La2Rh2Ga (Cmce)
functional: r2SCAN meta-GGA
volume: 22.1 Å³/atom

Cu4Zr3Si6 (I4/mmm, #139)
functional: r2SCAN meta-GGA
volume: 14.9 Å³/atom
experiment: volume 15.17 Å³/atom (diffraction)

Na2SiTeO6 (P-1, #2)
functional: r2SCAN meta-GGA
volume: 11.4 Å³/atom

Pt4Pb2Si (I4/mmm)
functional: r2SCAN meta-GGA
volume: 21.0 Å³/atom

Hf2ScPo3Te3 (P-31m, #162)
functional: r2SCAN+rVV10
volume: 31.8 Å³/atom

Ta2CuLiO6 (R3, #146)
functional: r2SCAN meta-GGA
volume: 10.8 Å³/atom

Pt2Ba3 (P-3m1, #164)
functional: r2SCAN+rVV10
volume: 39.5 Å³/atom

1T-zirconium disulphide (P-3m1, #164)
functional: r2SCAN meta-GGA
volume: 24.0 Å³/atom

LuSF (R-3m, #166)
functional: r2SCAN meta-GGA
volume: 18.3 Å³/atom
experiment: volume 18.72 Å³/atom (diffraction)

barium zinc orthosilicate (P6_3, #173)
functional: r2SCAN meta-GGA
volume: 15.0 Å³/atom

magnesium wolframate (F-43m, #216)
functional: rev-vdW-DF2
volume: 26.6 Å³/atom
experiment: MgWO4 (P2/c): volume 11.00 Å³/atom (diffraction)

Cu4TlSe3 (P4/mmm, #123)
functional: r2SCAN+rVV10
volume: 18.9 Å³/atom

matlockite-type bismuth(III) oxyiodide
functional: r2SCAN+D4
volume: 24.9 Å³/atom
experiment: volume 24.16 Å³/atom (diffraction)

L12 yttrium trialuminide
functional: r2SCAN meta-GGA
volume: 19.1 Å³/atom

GaInTe5 (I-4, #82)
functional: r2SCAN+rVV10
volume: 33.0 Å³/atom

MgCa2O2Br2 (P2_1/m, #11)
functional: r2SCAN+rVV10
volume: 22.5 Å³/atom

FeLa2LiO6 (R-3, #148)
functional: r2SCAN+U
volume: 11.3 Å³/atom

strontium hydrogen selenite (P-1, #2)
functional: r2SCAN+rVV10
volume: 13.4 Å³/atom

Rh5Te (P4/nmm, #129)
functional: r2SCAN meta-GGA
volume: 17.4 Å³/atom

RhOsLa2Ge2 (P-4m2, #115)
functional: r2SCAN meta-GGA
volume: 22.1 Å³/atom

BiNa2F5 (Cm, #8)
functional: r2SCAN meta-GGA
volume: 15.4 Å³/atom

InMgIO6 (P4_2nm, #102)
functional: r2SCAN+rVV10
volume: 11.5 Å³/atom

ordered Ba0.5Sr0.5YPd2 (Pmm2, #25)
functional: r2SCAN meta-GGA
volume: 25.9 Å³/atom

Al2BeTe4 (I-42m, #121)
functional: HSE06+D3
volume: 27.3 Å³/atom